First-principles data

When ZrTi2O6 (space group P1) is calculated with r2SCAN, the energy of a vacancy of O in a face is 3.97 eV. When hydrogen at an interstitial site (H_i) in spinel MgIn2S4 is calculated with r²SCAN+rVV10, against HSE06's band edges, the defect's deepest level, from the nearer band edge is 0.52 eV, the defect's donor level, below the conduction-band bottom is 0.52 eV, the defect's acceptor level, above the valence-band top is 2.24 eV and the formation energy of interstitial H⁺ at the valence-band top is -0.26 eV. When Ti (P63/mmc) is measured, the bulk modulus is 110 GPa (commercial purity). We ran r2SCAN on hcp Ti and found that its bulk modulus is 117 GPa. When the (010) face of Cu2CdGeTe4 (space group Pmn21) is calculated with r2SCAN, the adsorption energy of whole CH4 in r2SCAN is -0.07 eV. In experiments on FeB (Pnma), the bulk modulus is 248 GPa (powder, X-ray diffraction in a diamond anvil cell to 24 GPa). When FeB (space group Cmcm) is calculated with r2SCAN, the bulk modulus is 256 GPa. When InAsO3 (space group Pnma) is calculated with DD-RSH-CAM with spin-orbit coupling, the calculated band gap is 4.09 eV. We ran r²SCAN+rVV10 on the (111) surface of AsN9 (space group P21/c) and found that its surface energy is 0.20 J/m2. When Zn2ScSbO6 (space group R3) is calculated with r2SCAN, the shear modulus is 84 GPa and the Young's modulus is 219 GPa. We ran r2SCAN on the (112) face of NaPd2Ag (space group I4/mmm) and found that its work function is 3.67 eV. When LaPtSn2 (space group Immm) is calculated with r2SCAN, the volume is 25.0 Å³/atom. We ran r2SCAN on the (100) surface of ZnRh2O4 (space group Fd-3m) (remark: may be polar) and found that its surface energy is 1.91 J/m2. When SmAgO2 (space group R-3m) is calculated with r2SCAN, the volume is 17.7 Å³/atom. Experimentally, Ag4SiO4 (P42/n) has a volume of 14.75 Å³/atom (diffraction). We ran r2SCAN on Ag4SiO4 (space group P42/n) and found that its volume is 14.5 Å³/atom. We ran r²SCAN+rVV10 on the (110) face of Ti4N (space group Cmmm) and found that its surface energy is 2.40 J/m2. We ran HSE06+D3 on a neutral sulfur vacancy (V_S) in Sr2Bi2S5 (space group P-3m1) and found that its change of the net moment by a vacancy is 0.00 μB. We ran HSE06 on V3MoO6 (space group R3) and found that its largest atomic moment is 1.54 μB, its magnetisation is 0.00 T and its lead of parallel spins over the best other order is -100 meV per magnetic atom. Experiment gives CdSnAs2 (I-42d) a Young's modulus of 75 GPa. When chalcopyrite CdSnAs2 (space group I-42d) is calculated with r²SCAN+rVV10, the shear modulus is 25 GPa and the Young's modulus is 66 GPa. When the (0001) face of DyZnPO (space group R-3m) is calculated with r2SCAN (remark: on (0001), next to P and Zn), the barrier to splitting gaseous H2 in r2SCAN is 1.187 eV, the energy of H2's fragments side by side in r2SCAN is 0.96 eV and the transition-state energy for splitting H2 in r2SCAN is 1.19 eV. When Cu2ZnGeTe2Se2 (space group C2) is calculated with r²SCAN+rVV10, the net magnetic moment is 0.00 μB/atom. We ran r²SCAN+rVV10 on the (100) face of ZnAl2Se2S2 (space group C2) and found that its surface energy is 0.74 J/m2. We ran an optimally tuned hybrid (PBE-based, with a spin-orbit correction) on Ca2AgInTe4 (space group I-42m) and found that its calculated excess of the least direct gap over the band gap, by the optimally tuned hybrid is 0.02 eV. When a substitutional germanium impurity at the copper site (Ge_Cu) in Cu2HgIn2S5 (space group Cm) is calculated with the study of a defect (r²SCAN, against HSE06's band edges), the defect's formation energy in mid-gap, under the growth that favours it is 1.61 eV. We ran r2SCAN on the (201) face of SrAgO2 (space group C2/m) and found that its work function is 3.86 eV. We ran r2SCAN on the (001) surface of In3Sn (space group C2/m) and found that its adsorption energy of whole H2O in r2SCAN is -0.13 eV.